Calculated properties

| Formula | Space group | Method | Remark | Atomic volume [Å^3/atom] | expt. |
|---|---|---|---|---|---|
| PtHf2Se4S2 | Cm | PET-OMat-S+D3(BJ) (machine-learned potential) | - | 22.2 | - |
| Cs4CuAg3O4 | Fmm2 | HSE06 | - | 27.1 | - |
| ZrS2 | Fd-3m | PBEsol | - | 22.6 | - |
| Ni6Rh3Co5Pt2 | C2 | SevenNet-0 (machine-learned potential) | - | 12.3 | - |
| Zn4CdMgO6 | C2/m | MACE-MPA-0 (machine-learned potential) | - | 10.7 | - |
| ScRuCo2C | P4/mmm | PBEsol | - | 11.5 | - |
| ZrW2MoSe3S5 | Pm | r2SCAN+D3(BJ) | - | 19.9 | - |
| Ni3Hf | Pmmn | PET-OMat-S (machine-learned potential) | - | 13.0 | - |
| Cu6Ni6AgCo2 | Fmm2 | PBEsol | - | 11.2 | - |
| Ti2PtS4Se2 | Cm | PET-OMat-S+D3(BJ) (machine-learned potential) | - | 19.2 | - |
| Ga6Se5S | Cm | rVV10 | - | 25.1 | - |
| Pd3PtNi6 | Pm | EAM (force field) | - | 12.6 | - |
| Mg2GeSiO6 | Cc | MACE-MPA-0+D3(BJ) (machine-learned potential) | - | 10.7 | - |
| M'-TaDyO4 | - | r2SCAN | not the ground state | 12.3 | volume 12.36 Å³/atom (diffraction) |
| GaZnAgTe3 | Cm | MACE-MPA-0+D3(BJ) (machine-learned potential) | - | 29.7 | - |
| Ir3Co3Ti2 | R-3m | PBEsol | - | 12.8 | - |
| In4Zn3MgAs4Se4 | R3m | HSE06 | - | 26.4 | - |
| WMoNb2O10 | P-4m2 | MS0 | - | 14.3 | - |
| Lu3TeSe2H3 | R32 | PET-OMAD-S (machine-learned potential) | - | 16.1 | - |
| ZnSn4 | Ccce | r2SCAN | - | 25.3 | - |
| Al10RhCuNi8 | I4/mmm | r2SCAN | - | 12.0 | - |
| Y4CaBaO8 | F-43m | WC | - | 16.6 | - |
| LiAlSe2 | I-42d | TM | - | 22.6 | - |
| BiMnO4 | I4_1/amd | SevenNet-0 (machine-learned potential) | - | 14.0 | - |